DFT results

Compound & Symmetry & System & experiment & Theory & Remark & Calculated direct band gap [eV] \\
\hline
rhombohedral sodium niobate & R3m, no. 160 & - & NaNbO3 (Pbcm): smallest direct gap = 4.45 eV (295 K, spectroscopic ellipsometry) & PBEsol & - & 3.381 \\
hexagonal ZrSiC2 & P63mc, no. 186 & uniaxially strained by -2.25% along [0001] & - & HSE06@PBE & - & 1.711 \\
stishovite (silica) & - & - & optical gap = 8.75 eV (single crystal, 290 K, optical absorption threshold) & HSE06@PBE & - & 7.695 \\
zinc-blende AlAs & F-43m & +2.25% biaxial strain in the (001) plane, other dimensions held & unstrained AlAs (F-43m): smallest direct gap = 3.02 eV (300 K) & HSE06@PBE & - & 2.310 \\
delafossite RhCuO2 & - & +1.6% strain along [1-100], no Poisson relaxation & - & PBEsol & - & 0.940 \\
CdHgTe2 & P3m1 & at 4 GPa & - & PBEsol & doubtful: the gap is so narrow that the bands may be crossed or inverted & 0.036 \\
rhombohedral potassium bismuth telluride (KBiTe2) & R-3m, no. 166 & - & - & HSE06@PBE & - & 1.782 \\
rhombohedral SnPb4S4Te & R3m, no. 160 & uniaxially strained by +3% along [010] & - & HSE03 & - & 0.464 \\
trigonal magnesium tin nitride & P3m1, no. 156 & - & MgSnN2 (alloy, Fm-3m): band gap = 2.3 eV & B3LYP & - & 1.143 \\
monoclinic cadmium zinc oxide (CdZn2O3) & Cm, no. 8 & - & - & HSE06@PBE & - & 1.761 \\
Al8P3As5 & Amm2 & on the lattice of Ga8P3As5 & - & LDA & - & 1.371 \\
beta-germanium nitride & - & - & - & PBEsol & doubtful & 2.132 \\
tetragonal Cd3SeTe2 & I-4m2, no. 119 & - & - & PBE0@PBE & doubtful: the k-mesh, or the interpolation on it, may be too coarse & 1.995 \\
monoclinic GaAl2In3P3As3 & Cm, no. 8 & - & - & GLLB-SC & - & 1.968 \\
Cs2NaAlH6 & Fm-3m & - & - & HSE03 & - & 3.563 \\
trigonal Ga2In2SSe3 & P3m1, no. 156 & uniaxially strained by +1% along [1-100] & - & PBE+D3(BJ) & - & 0.349 \\
rhombohedral BiSb3Se3Te3 & R3m, no. 160 & uniaxially strained by +1.6% along [100] & - & PBE+D3(BJ) & - & 0.165 \\
CdCl2 & P42/mnm & - & CdCl2 (R-3m): band gap = 6.4 eV (single crystal, near-normal-incidence reflectance) & HSE06@PBE & - & 3.827 \\
Sn2S3Se & Ima2 & - & - & PBE+D3 & - & 0.773 \\
orthorhombic lead selenide & Cmcm, no. 63 & - & PbSe (rocksalt, Fm-3m): smallest direct gap = 0.29 eV (300 K) & HSE03 & - & 1.170 \\
trigonal Al4Se3S & P3m1, no. 156 & - & - & LDA & - & 1.998 \\
MgZnGe2O6 & R3 & - & - & HSE06@PBE & - & 4.978 \\
trigonal cadmium zinc sulfide (CdZn3S4) & P3m1, no. 156 & - & Cd0.25Zn0.75S (alloy, P63mc): band gap = 3.2 eV (film, optical absorption) & HSE06 & - & 2.841 \\
tetragonal Tl2ClBr & P4mm, no. 99 & - & - & PBE & - & 2.046 \\
orthorhombic Ge2SSe & Pmmn, no. 59 & - & Ge2SSe (alloy, Pnma): smallest direct gap = 1.38 eV (polarised absorption and photoreflectance) & B3PW91 & doubtful: the step to a band edge, which was taken from another method's bands, may not hold here & 1.136 \\
Al2PAs & Pm & +1.6% uniaxial strain along [010] & - & PBE+D3 & - & 1.327 \\
Cd4Te3Se & P-43m & - & - & GLLB-SC & - & 1.132 \\
monoclinic SnGaScMgN4 & Pm, no. 6 & - & - & PBE & - & 1.302 \\
Zn6GaAl3O12 & Cm & - & - & PBE0 & - & 3.928 \\
monoclinic magnesium zinc oxide (MgZnO2) & Pm, no. 6 & +2% biaxial (010) strain at constant perpendicular cell length & MgZnO2 (alloy, P63mc): band gap = 4.5 eV (film) & GLLB-SC & - & 3.754 \\
tetragonal scandium indium nitride (Sc2InN3) & I4/mmm, no. 139 & - & - & RPBE & - & 0.621 \\
cubic ThPdSn intermetallic & F-43m, no. 216 & - & - & r2SCAN & - & 0.662 \\